First-principles data

compound, symmetry, case, theory, remark, result, experimental value
SrLa intermetallic, P-6m2, -, PBEsol, -, heat of formation 0.17 eV per atom, -
CrB4, Immm, -, SevenNet-0 (machine-learned potential), -, heat of formation -0.37 eV per atom, -
NiSi (nickel silicide), Pmmn, "neutral Si antisite on the Ni site, 32-atom cell, Ni-rich growth conditions", r2SCAN, -, formation energy 4.43 eV, -
BeZnGe2As2P2, C2, -, PBEsol, -, polycrystalline longitudinal sound velocity 5.704 km s⁻¹; polycrystalline shear wave velocity 3.354 km s⁻¹; Debye characteristic temperature from elastic data 409.4 K, -
Ga8Te3Se3S2, P3m1, "neutral Se vacancy defect (site 2 of 3), periodic cell with 48 atoms", PBE+D3(BJ), -, calculated largest eigenvalue gap in the neighborhood of the Fermi level 0.216 eV; calculated energy of the lowest unoccupied state relative to the highest occupied state 0.216 eV, -
Bi2Sb2SeTe5, C2/m, "sheet, 1 layer", HSE06, -, ionisation energy 5.32 eV, -
(11-20)-oriented Pb5SSe2Te2 surface, R3m, t_film = 8.8 Å, PW91, -, ionisation energy 4.67 eV, -
CuAlCr4S8 (copper aluminum chromium sulfide), I-4m2, "Mn substitutional on Cr, on 1 of 8 sublattice sites", r2SCAN+rVV10, -, calculated largest eigenvalue gap in the neighborhood of the Fermi level 0.364 eV; calculated energy of the lowest unoccupied state relative to the highest occupied state 0.024 eV, -
(100)-oriented ordered Si1.5Ge0.5C surface, I-4m2, t_film = 4.9 Å, PET-OMAD-S (machine-learned potential), -, surface energy σ 1.59 J/m², -
(110)-oriented SiCO4 surface, C2221, t_film = 4.4 Å, PBE, -, calculated energy gap 6.33 eV, -
1T-RhTe2, -, -, r2SCAN, -, mean density of states in a window of roughly ±0.2 eV centred on EF 0.523 states/eV per atom; mean Fermi velocity ⟨vF⟩ 6.127 10⁵ m/s, -
NbMoS3Se, P3m1, "As substitutional on Se, on 1 of 4 sublattice sites", PBE+D3(BJ), -, length of lattice vector a 3.223 angstrom; lattice parameter c 12.27 angstrom; mean distance between the dopant and its 3 nearest neighbours 2.706 angstrom; relative variation of the volume per atom -0.771 %, -
SnPt2S3Se3, P3m1, -, r2SCAN+D3(BJ), -, length of lattice vector a 3.664 angstrom; lattice parameter c 16.46 angstrom, -
ordered NiGe0.5Si0.5, P21/m, -, PET-OMat-S (machine-learned potential), -, Hill shear modulus 55.37 GPa; Young's modulus (Voigt–Reuss–Hill average) 147.4 GPa, -
Ge5STe4, Cm, -, PET-OMat-S (machine-learned potential), -, average volume per atom 27.1 A^3/atom, -
LaPd2Pt3 intermetallic, Cmmm, -, PBEsol, -, volumetric mass density 14.28 g/cm³; average distance from each atom to its closest neighbor 2.742 angstrom; length of lattice vector a 5.374 angstrom; unit-cell parameter b 9.274 angstrom; lattice parameter c 4.372 angstrom; mean Pd–neighbor distance (6 nearest neighbors) 2.683 angstrom, -
PbI2 (lead iodide), P63mc, "two-dimensional structure, 1 monolayer", HSE06@PBE, -, ionisation energy 6.79 eV, -
ZnCd2S3 (zinc cadmium sulfide), Cmc21, -, PBE, -, volumetric mass density 4.465 g/cm³; average distance from each atom to its closest neighbor 2.429 angstrom; length of lattice vector a 12.24 angstrom; unit-cell parameter b 7.071 angstrom; lattice parameter c 6.638 angstrom; mean Cd–neighbor distance (4 nearest neighbors) 2.567 angstrom, -
ordered Zr0.5Ti0.5O2, C2, -, PBE, -, calculated energy gap 2.58 eV, "Zr0.5Ti0.5O2 (alloy, Pbcn): band gap = 3.65 eV (diffuse reflectance at room temperature)"
graphite (C), P63/mmc, "two-dimensional structure, 2 layers thick", HSE06, doubtful, vacuum work function 4.33 eV, "C (graphene, P63/mmc): work function = 4.6 eV (monolayer)"
(100)-oriented Mg5SSe3Te surface, Imm2, t_film = 4.3 Å, PBE, -, EA 3.19 eV, -
(001)-oriented rock salt HfN surface, -, t_film = 18.2 Å, r2SCAN+SOC, -, mean density of states in a window of roughly ±0.2 eV centred on EF 0.288 states/eV per atom, -
(11-20)-oriented PbSnSeTe surface, R3m, t_film = 8.8 Å, PET-MAD-S 1.6 (machine-learned potential), -, surface energy σ 0.23 J/m², -
ordered AlTe0.5Se0.5, R3m, "two-dimensional structure, 2 layers thick", PBE+D3(BJ), -, cleaving energy 0.29 J/m², -
TiCrS4 (titanium chromium sulfide), P2/m, "two-dimensional structure, 1 monolayer", rev-vdW-DF2, -, heat of formation -1.00 eV per atom, -
Ba2ZrTiO6, P4mm, "F substituting for O (next to 2 Zr), 1 in 24", PBE, -, length of lattice vector a 5.813 angstrom; lattice parameter c 4.244 angstrom; mean distance between the dopant and its 2 nearest neighbours 2.219 angstrom; relative variation of the volume per atom 0.386 %, -
InGa2Al3As4P2, P1, -, r2SCAN, doubtful: it includes the strain energy of another functional's geometry, formation energy referenced to the P1 phases of InGa2Al3As6 and InGa2Al3P6 9.298 meV atom⁻¹, -
AlBAs2, R3m, "(11-20) surface, 13.0 Å film", PBEsol+D3(BJ), -, ionisation energy 4.67 eV, -
Be3Mn intermetallic, Pm-3m, "(111) slab, t_film = 5.6 Å", LDA, -, net magnetization 0.00 Bohr magnetons per atom, -
PTeAsSe2, Cm, "two-dimensional structure, 2 layers thick", PET-OMat-S+D3(BJ) (machine-learned potential), -, cleaving energy 0.55 J/m², -
PdPtBr4, -, sheet, HSE06, doubtful, ionisation energy 6.93 eV, -
ordered HfS1.5Se0.5, P3m1, "neutral Se vacancy defect, periodic cell with 24 atoms", r2SCAN+rVV10, doubtful, mean density of states in a window of roughly ±0.4 eV centred on EF 0.263 states/eV per atom, -